Simulation summary

1. MgRhCo2C (P4/mmm, tetragonal): r²SCAN near-Fermi-level density of states (DOS, window half-width ≈ 0.4 eV) 0.530 states/eV per atom, spin polarization near E_F -12.88 %, maximum local spin moment 1.266 μB
2. Zr2PbO2 (I4/mmm, tetragonal), neutral lead-site vacancy (VPb), 25 atoms/cell: GGA-PBEsol near-Fermi-level density of states (DOS, window half-width ≈ 0.4 eV) 0.490 states/eV per atom
3. Y3ZnAg2 (P-3m1, trigonal): GGA-PBEsol near-Fermi-level density of states (DOS, window half-width ≈ 0.4 eV) 0.851 states/eV per atom, mixing energy relative to YAg and YZn in the Pm-3m structure 0.230 meV atom⁻¹
4. indium antimony telluride (P-3m1, trigonal), phosphorus atom occupying a tellurium lattice site (PTe), 1 out of 8: HSE near-Fermi-level density of states (DOS, window half-width ≈ 0.4 eV) 0.264 states/eV per atom
5. Ba2SrCa (Cm, monoclinic): MS-PBEl near-Fermi-level density of states (DOS, window half-width ≈ 0.4 eV) 1.394 states/eV per atom
6. AgAu5Zn3Ga6 (P31m, trigonal), middle one of the dopant pairs: r²SCAN near-Fermi-level density of states (DOS, window half-width ≈ 0.4 eV) 0.346 states/eV per atom
7. TaWMo2 (Imm2, orthorhombic): HSE near-Fermi-level density of states (DOS, window half-width ≈ 0.4 eV) 0.361 states/eV per atom
8. Zr3VN4 (R-3m, rhombohedral): GGA-PBEsol near-Fermi-level density of states (DOS, window half-width ≈ 0.4 eV) 0.503 states/eV per atom
9. full-Heusler Co2FeAl, gallium atom occupying an aluminum lattice site (GaAl), 1 out of 8: HSE near-Fermi-level density of states (DOS, window half-width ≈ 0.4 eV) 0.434 states/eV per atom, spin polarization near E_F -41.34 %, net magnetic moment of the simulation cell (spin only) 40.99 μB, maximum local spin moment 3.168 μB
10. Sr3ScTa2O9 (P-3m1, trigonal): BEEF-vdW near-Fermi-level density of states (DOS, window half-width ≈ 0.4 eV) 0.192 states/eV per atom
11. Y2Ni6Al3Tl (C2/m): GGA-PBEsol near-Fermi-level density of states (DOS, window half-width ≈ 0.4 eV) 0.759 states/eV per atom, mixing energy relative to YNi3Al2 and YNi3Tl2 in the Cmmm structure -0.026 meV atom⁻¹
12. Ta4Nb4CN3 (P3m1): HSE near-Fermi-level density of states (DOS, window half-width ≈ 0.4 eV) 0.340 states/eV per atom
13. Sr2Pt4NiGe3 (P-4m2, tetragonal), neutral germanium-site vacancy (VGe) (4-fold site), 30 atoms/cell: BEEF-vdW near-Fermi-level density of states (DOS, window half-width ≈ 0.4 eV) 0.670 states/eV per atom
14. La2Rh3Ge (R-3m), neutral Rh vacancy, 24-atom cell: r²SCAN near-Fermi-level density of states (DOS, window half-width ≈ 0.4 eV) 0.545 states/eV per atom
15. PdNi2Ge4 (R-3m, rhombohedral): r²SCAN+SOC near-Fermi-level density of states (DOS, window half-width ≈ 0.4 eV) 0.330 states/eV per atom
16. MgGdIn (P-62m, hexagonal), neutral indium-site vacancy (VIn) (next to 3 Gd and 6 Mg), 27 atoms/cell: GGA-PBEsol (remark: doubtful: the average over energy may be far from the value at the Fermi level itself, and can even change the other way) near-Fermi-level density of states (DOS, window half-width ≈ 0.4 eV) 1.429 states/eV per atom, spin polarization near E_F -63.27 %
17. Mg2Pt4AlSi3 (P-4m2, tetragonal): GGA-PBEsol near-Fermi-level density of states (DOS, window half-width ≈ 0.4 eV) 0.399 states/eV per atom
18. EuGe2-type barium silicide: HSE near-Fermi-level density of states (DOS, window half-width ≈ 0.4 eV) 0.225 states/eV per atom
19. Mo5Ru8Co (Cm, monoclinic), tungsten atom occupying a molybdenum lattice site (WMo) (next to 8 Mo and 4 Ru), 1 out of 15: HSE12s near-Fermi-level density of states (DOS, window half-width ≈ 0.4 eV) 0.762 states/eV per atom
20. NiNbO4 (C2/m, monoclinic): GGA-PBEsol near-Fermi-level density of states (DOS, window half-width ≈ 0.4 eV) 0.393 states/eV per atom
21. Ag4BiSb (F-43m, cubic), neutral silver-on-antimony antisite defect (AgSb), 48 atoms/cell: mBEEF near-Fermi-level density of states (DOS, window half-width ≈ 0.4 eV) 0.386 states/eV per atom
22. Ge2SbSe3 (P-1, triclinic), neutral selenium-site vacancy (VSe) (next to 3 Ge), 36 atoms/cell: r²SCAN+rVV10 near-Fermi-level density of states (DOS, window half-width ≈ 0.4 eV) 0.194 states/eV per atom
23. Pb2Sn3HgTe6 (P-1, triclinic), antimony atom occupying a lead lattice site (SbPb), 1 out of 6: DFT-LDA near-Fermi-level density of states (DOS, window half-width ≈ 0.4 eV) 0.259 states/eV per atom
24. Ta2TiVFe2 (C2/m, monoclinic): r²SCAN near-Fermi-level density of states (DOS, window half-width ≈ 0.4 eV) 0.944 states/eV per atom, Voigt–Reuss–Hill shear modulus 90.77 GPa, Young's modulus (Voigt–Reuss–Hill average) 239.8 GPa, mixing energy relative to TaVFe and TaTiFe in the Imma structure 40.98 meV atom⁻¹, Poisson's ratio ν_H in the Hill approximation 0.321, isotropic aggregate V_P 5.536 km s⁻¹
25. SrMg2PtIn (I4mm, tetragonal), neutral magnesium-on-platinum antisite defect (MgPt), 25 atoms/cell: WC near-Fermi-level density of states (DOS, window half-width ≈ 0.4 eV) 0.543 states/eV per atom
26. HfTi2Si2 (P4/mbm, tetragonal), neutral carbon interstitial (C_i), 30 atoms/cell: HSE near-Fermi-level density of states (DOS, window half-width ≈ 0.4 eV) 0.451 states/eV per atom
27. BaAu2GeSn (P4/nmm, tetragonal), neutral barium-site vacancy (VBa), 30 atoms/cell: GGA-PBEsol near-Fermi-level density of states (DOS, window half-width ≈ 0.4 eV) 0.460 states/eV per atom
28. Pd12AlCd3 (Im-3m): LAK near-Fermi-level density of states (DOS, window half-width ≈ 0.4 eV) 0.781 states/eV per atom
29. fct iron platinum: HSE near-Fermi-level density of states (DOS, window half-width ≈ 0.4 eV) 0.431 states/eV per atom, spin polarization near E_F -49.97 %, maximum local spin moment 3.506 μB; vs lab value: ordered moment = 2.8 μB (for Fe, by neutron diffraction, on a bulk sample)
30. Hf5TiC3N3 (P3m1, trigonal), neutral nitrogen-site vacancy (VN) (site 1 of 3), 36 atoms/cell: HSE near-Fermi-level density of states (DOS, window half-width ≈ 0.4 eV) 0.221 states/eV per atom
31. ScZrSi (P-62m, hexagonal), neutral zirconium-on-silicon antisite defect (ZrSi) (next to 6 Sc and 3 Zr), 27 atoms/cell: HSE near-Fermi-level density of states (DOS, window half-width ≈ 0.4 eV) 0.683 states/eV per atom
32. B6C (R-3m, rhombohedral), gallium atom occupying a boron lattice site (GaB) (next to 1 C), 1 out of 48: HSE near-Fermi-level density of states (DOS, window half-width ≈ 0.4 eV) 0.085 states/eV per atom